rhombohedral AlLaO$_3$ (space group R-3c, rhombohedral); r²SCAN; electronic dielectric permittivity ε$_{el}$ (r2SCAN meta-GGA): 4.40 [observed: electronic permittivity = 4.51 (perovskite, single crystal, FTIR reflectivity with factorized TO-LO fit)]
SnCd$_3$Se$_5$ (space group C222, orthorhombic); r²SCAN; electronic dielectric permittivity ε$_{el}$ (r2SCAN meta-GGA): 6.57
Sn$_2$KSbTe$_4$ (space group R-3m, rhombohedral); r²SCAN; electronic dielectric permittivity ε$_{el}$ (r2SCAN meta-GGA): 22.57
Ca$_6$La$_6$O$_{27}$B$_8$ (space group Cm, monoclinic); r²SCAN; electronic dielectric permittivity ε$_{el}$ (r2SCAN meta-GGA): 3.47
ScOI (space group Pmmn, orthorhombic); r²SCAN; electronic dielectric permittivity ε$_{el}$ (r2SCAN meta-GGA): 4.58
Li4H3F (space group P3m1); r²SCAN; electronic dielectric permittivity ε$_{el}$ (r2SCAN meta-GGA): 2.65
BiAgP$_2$Se$_6$ (space group P312, trigonal); r²SCAN; electronic dielectric permittivity ε$_{el}$ (r2SCAN meta-GGA): 6.83
cotunnite-type CaH$_2$; r²SCAN; electronic dielectric permittivity ε$_{el}$ (r2SCAN meta-GGA): 4.12
BeLa$_2$O$_4$ (space group P2$_1$/c, monoclinic); r²SCAN; electronic dielectric permittivity ε$_{el}$ (r2SCAN meta-GGA): 4.51
ZnGa2TiN4 (space group P21); r²SCAN; electronic dielectric permittivity ε$_{el}$ (r2SCAN meta-GGA): 6.29
PaBiO$_4$ (space group I4$_1$/amd, tetragonal); r²SCAN; electronic dielectric permittivity ε$_{el}$ (r2SCAN meta-GGA): 6.40
monoclinic NbAlO$_4$; r²SCAN; electronic dielectric permittivity ε$_{el}$ (r2SCAN meta-GGA): 3.90
BaLi$_2$GeO$_4$ (space group P6$_3$cm, hexagonal); r²SCAN; electronic dielectric permittivity ε$_{el}$ (r2SCAN meta-GGA): 3.06
Cs$_2$AlBO$_8$H$_8$ (space group P-4, tetragonal); r²SCAN; electronic dielectric permittivity ε$_{el}$ (r2SCAN meta-GGA): 2.36
CsCl-type TlBr (space group Pm-3m); r²SCAN; electronic dielectric permittivity ε$_{el}$ (r2SCAN meta-GGA): 5.67 [observed: electronic permittivity = 5.34 (cubic)]
Rb2TiNF3 (space group Imm2); r²SCAN; electronic dielectric permittivity ε$_{el}$ (r2SCAN meta-GGA): 2.72
GaSiP (space group Imm2, orthorhombic); r²SCAN; electronic dielectric permittivity ε$_{el}$ (r2SCAN meta-GGA): 10.73
MoHgO$_4$ (space group C2/c, monoclinic); r²SCAN; electronic dielectric permittivity ε$_{el}$ (r2SCAN meta-GGA): 4.95
BiSI (space group Pmmn, orthorhombic); r²SCAN; electronic dielectric permittivity ε$_{el}$ (r2SCAN meta-GGA): 9.99
Cu2C6N5H4Br (space group Cc); r²SCAN; electronic dielectric permittivity ε$_{el}$ (r2SCAN meta-GGA): 4.36
defect chalcopyrite In$_2$CdSe$_4$; r²SCAN; electronic dielectric permittivity ε$_{el}$ (r2SCAN meta-GGA): 6.72
β-Li2TiO3 (space group C2/c); r²SCAN; electronic dielectric permittivity ε$_{el}$ (r2SCAN meta-GGA): 4.34
NbBO$_4$ (space group I4$_1$/amd, tetragonal); r²SCAN; electronic dielectric permittivity ε$_{el}$ (r2SCAN meta-GGA): 5.47
WHfLi$_2$O$_6$ (space group R3, rhombohedral); r²SCAN; electronic dielectric permittivity ε$_{el}$ (r2SCAN meta-GGA): 4.72